1. Cu2ZnGeO4 in P2/m: r²SCAN net magnetic moment 0.00 μB per atom
2. hexagonal CuCrS2 in P63mc, double counting: following, bands: r2scan, kelvin: 600, wavelength: 633: r²SCAN+DMFT at 600 K with no U on the anions, paramagnetic, at long wavelengths long-wave refractive index by DMFT 3.77
3. K2GaAlO4 in Pbca, temperature: 300: r²SCAN mean lattice thermal conductivity with one isotope of each element at 300 K by the Boltzmann equation in r2SCAN 1.47 W/(m K), share of the heat-carrying phonons' scattering that is by four-phonon collisions at 300 K by the Boltzmann equation in r2SCAN 23.5 %, free path beyond which half of the heat is carried at 300 K by the Boltzmann equation in r2SCAN 3.5 nm
4. orthorhombic MnTaNbO6 in P21212: r²SCAN+U largest atomic moment 4.22 μB, magnetisation 0.00 T, lead of parallel spins over the best other order -2 meV per magnetic atom
5. SrCaB12O8N8 in C2, temperature: 300: r²SCAN lattice thermal conductivity in its best direction at 300 K by the Boltzmann equation in r2SCAN 17.50 W/(m K), mean lattice thermal conductivity with one isotope of each element at 300 K by the Boltzmann equation in r2SCAN 10.68 W/(m K), share of the heat-carrying phonons' scattering that is by four-phonon collisions at 300 K by the Boltzmann equation in r2SCAN 14.5 %, free path beyond which half of the heat is carried at 300 K by the Boltzmann equation in r2SCAN 10.9 nm, lattice thermal conductivity along a at 300 K by the Boltzmann equation in r2SCAN 4.96 W/(m K), lattice thermal conductivity along b at 300 K by the Boltzmann equation in r2SCAN 17.50 W/(m K)
6. monoclinic Be2GeO4 in Pc: HSE06 calculated least direct gap 6.01 eV
7. hexagonal ScMg4Al3B16 in P6/mmm: r²SCAN net magnetic moment 0.00 μB per atom
8. tetragonal TeSeO4 in P42/m: r²SCAN+rVV10 net magnetic moment 0.00 μB per atom
9. orthorhombic GaHfNBr in Pmmn: r²SCAN+rVV10 density 6.01 g/cm³, energy above competing phases 194 meV/atom, cohesive energy 5.26 eV/atom, states at Fermi level 0.16 per eV per atom
10. delafossite CuFeO2 in R-3m: HSE06 strongest infrared line in HSE06 326 cm⁻¹, strength of the strongest infrared line in HSE06 2027 km/mol per formula unit, strength per volume of all the infrared lines in HSE06 58.95 km/mol per Å³, share of the strongest infrared line in the strength of all, in HSE06 75 %, highest vibration at Γ, without the longitudinal shift, in HSE06 697 cm⁻¹ [experimental value: highest zone-centre phonon = 692 cm⁻¹ (delafossite 3R rhombohedral, single crystal, 300 K, polarized micro-Raman)]
11. rhombohedral GeAs4 in R-3m: r²SCAN spin polarisation of the current, negative for the minority spin 0.00 %, lowest plasma frequency of any direction 10.75 eV, highest plasma frequency of any direction 10.96 eV, resistivity times mean free path 6.4 10⁻¹⁶ Ω m², resistivity times mean free path, along the best axis 6.3 10⁻¹⁶ Ω m², resistivity times mean free path, along the worst axis 6.5 10⁻¹⁶ Ω m²
12. Ga3B17N18 in Amm2: r²SCAN calculated Kane energy of the transition across the least direct gap 0.23 eV
13. hexagonal BaMg3AgIn in P-6m2: r²SCAN bulk modulus 38 GPa
14. orthorhombic CuZnAsO4 in Pnma: r²SCAN+U shear modulus 44.8 GPa, Young's modulus 120 GPa
15. LiMgGa2 in P42/mnm: r²SCAN net magnetic moment 0.00 μB per atom
16. monoclinic RbTl3Cu4O4 in Cm: r²SCAN+U net magnetic moment 0.00 μB per atom
17. Ta2GeSi3 in P4mm, (102) surface: r²SCAN surface energy 1.96 J/m²
18. rhombohedral YMg(CN2)N in R3m: HSE06 calculated least direct gap 4.65 eV
19. tetragonal CuAu3Ga2Al2Te8 in P-4, temperature: 900, bands: hse06, carriers: holes, doping: 19: phonons at Γ and the response to a field (r²SCAN) static permittivity, as AMSET was given it 15.3, polar phonon's effective energy 13 meV
20. AuO in P42/mmc, (101) surface: r²SCAN surface energy 0.15 J/m²
21. TeO3 in R-3c: r²SCAN density 6.32 g/cm³, energy above competing phases -52 meV/atom, cohesive energy 3.63 eV/atom [experimental value: density = 5.07 g/cm³]
22. BaLa2MnN5 in I4/mcm: r²SCAN bulk modulus 119 GPa
23. monoclinic Al2GeO5 in C2/c: TASK calculated excess of the least direct gap over the band gap in TASK 0.03 eV
24. trigonal TiFe3Si2(10-12) slab in P-3m1, NSP calculation: r²SCAN surface energy 2.65 J/m²